First-principles data

| Formula | Symmetry | System | Functional | Remark | Result | expt. |
|---|---|---|---|---|---|---|
| Fe2NiB | #82 | - | r2SCAN | - | ρ 7.79 g/cm³; formation energy with respect to competing phases 60 meV atom⁻¹; cohesive energy Ec 5.19 eV per atom; DOS at EF 0.60 per eV per atom | - |
| CrWO4 | Cmmm | - | r2SCAN | - | K0 245 GPa | - |
| NaLiZnS2 | #156 | - | AFQMC on cohesion (against r2SCAN) | - | AFQMC correction to E_coh 0.06 eV per atom | - |
| cubic ruthenium tetroxide | - | - | HSE06 | - | computed band gap Eg 3.6 eV | - |
| Co2HfGa | Fm-3m | - | r2SCAN | - | magnetic moment per atom 0.0 μB/atom | saturation moment per atom 0.15 μB |
| CaIrF6 | #148 | - | r2SCAN+rVV10 | the magnetic order is undecided | magnetic moment per atom 0.1 μB/atom | - |
| aluminum antimonate | #65 | - | AFQMC on cohesion (with the RPA's size correction) | - | AFQMC cohesive energy 5.23 eV per atom; fraction of the cohesive energy due to electron correlation 42.1 % | - |
| Ni | Fm-3m | - | r2SCAN | - | K0 219 GPa | bulk modulus 176 GPa (fcc, commercial purity) |
| wurtz-stannite Ag2CdSiS4 | - | - | r2SCAN | - | E_form -0.6 eV per atom | - |
| stannite Cu2CdSiTe4 | #121 | - | r2SCAN+rVV10 | - | average volume per atom 28 A^3/atom | - |
| ScMn2B2 | #139 | - | r2SCAN+DMFT at 600 K with a fixed double counting | - | DMFT magnetic-ion character of the band-edge states (lesser of the two edge values, 0 if there is no gap or a broad band defines it) 0.00 % | - |
| Sr2SiO3Cl2 | #87 | - | diffusion Monte Carlo on cohesion (with LDA's fixed nodes, against r2SCAN) | - | DMC correction to E_coh -0.06 eV per atom | - |
| TlSeS | C2 | - | r2SCAN+rVV10 | - | computed band gap Eg 0.8 eV | - |
| Er3Co2Ge4 | #12 | - | r2SCAN | - | average volume per atom 18 A^3/atom | - |
| CoPdP | P4/nmm | - | derived from the RPA on a second structure type (on r2SCAN's orbitals) | - | abs(ΔE_RPA) relative to the half-Heusler phase 255 meV atom⁻¹ | - |
| ferroelectric rubidium dihydrogen phosphate | #43 | - | r2SCAN | - | shear elastic modulus 14 GPa; tensile modulus 35 GPa | - |
| SrIrF6 | #148 | - | r2SCAN | - | average volume per atom 16 A^3/atom | - |
| LiPN2 | I-42d | - | r2SCAN | - | shear elastic modulus 107 GPa; tensile modulus 258 GPa | - |
| Fe3B2 | P4/mbm | double counting: fixed, bands: r2scan, kelvin: 300 | r2SCAN+DMFT at 300 K with a fixed double counting, paramagnetic | - | Eg (DMFT, paramagnetic) 0.0 eV; largest persistent on-site moment along one axis in the paramagnetic DMFT solution 1.02 μB; maximum root-mean-square z component of the instantaneous local moment in DMFT 2.05 μB | - |
| ordered Ba0.75Sr0.25O (100) | #38 | - | r2SCAN | - | surface energy 0.4 J/m^2 | - |
| ScIn3S6 | #146 | - | HSE06 | - | computed minimum direct band gap 2.43 eV | - |
| Zr2Ta3Ge4 | #14 | compare: elements | PBEsol | - | PBEsol equilibrium volume 17.08 A^3/atom; energy of formation ΔEf (GGA-PBEsol) -0.700 eV per atom | - |
| BaBi2Mo4O16 | #15 | - | r2SCAN+rVV10 | - | shear elastic modulus 30 GPa; tensile modulus 75 GPa | - |
| Y(OH)2Cl | #11 | - | diffusion Monte Carlo on cohesion (with LDA's fixed nodes) | - | DMC atomization energy per atom 5.00 eV per atom | - |